DFT results

## α′-CoFe
EAM (force field) results
volume: 11 Å³ per atom
experiment: volume 11.66 Å³/atom (diffraction)

## Ag2CuSn (Pmm2), at 10 GPa
GGA-PBE results
volume: 16 Å³ per atom